CaHgBi [#216] by PBE+D3 → average volume per atom 31.0 Å³/atom
Sr2ZnMoO6 [Fm-3m], +1% uniaxial strain along [001] by GGA-PBE → average volume per atom 12.9 Å³/atom [observed: unstrained Sr2ZnMoO6 (I4/m): volume 12.46 Å³/atom (diffraction)]
HfZrSe4 [#164] by rev-vdW-DF2 → average volume per atom 25.0 Å³/atom
cubic BaZrO3 [#221], +1% biaxial strain in the (111) plane by GGA-PBEsol → average volume per atom 14.9 Å³/atom [observed: unstrained BaZrO3 (Pm-3m): volume 14.73 Å³/atom (diffraction)]
SnPb2SeTe2 [#164] by GGA-PBEsol → average volume per atom 30.8 Å³/atom
Mo4S3Se5 [#6], +0.5% uniaxial strain along [100] by PET-OMAD-S+D3(BJ) (machine-learned potential) → average volume per atom 17.9 Å³/atom
SnSi5 [Imm2], at 1.5 GPa by MACE-MPA-0 (machine-learned potential) → average volume per atom 22.4 Å³/atom
Hg2SSe [#156], +3% biaxial strain in the (0001) plane by GGA-PBE → average volume per atom 29.7 Å³/atom
Sb2Te3 [R-3m], at 8 GPa by PBE+D3(BJ) → average volume per atom 27.5 Å³/atom [observed: Sb2Te3 (R-3m) at ambient pressure: volume 31.24 Å³/atom (diffraction)]
HfZrSn2O8 [#35] by MACE-MPA-0+D3(BJ) (machine-learned potential) → average volume per atom 12.6 Å³/atom
SbTe3 [#160] by PET-MAD-S 1.6 (machine-learned potential) → average volume per atom 31.5 Å³/atom
Fe2LuSi2 [#139] by rev-vdW-DF2 → average volume per atom 14.3 Å³/atom
TaNbCo6 [#187] by GGA-PBEsol → average volume per atom 11.6 Å³/atom
NiPt6Ga [#123] by SevenNet-0 (machine-learned potential) → average volume per atom 15.0 Å³/atom
FeCoPdNi [#47] by EAM (force field) → average volume per atom 12.3 Å³/atom
C15 CaIr2 [Fd-3m] by vdW-DF-cx → average volume per atom 17.7 Å³/atom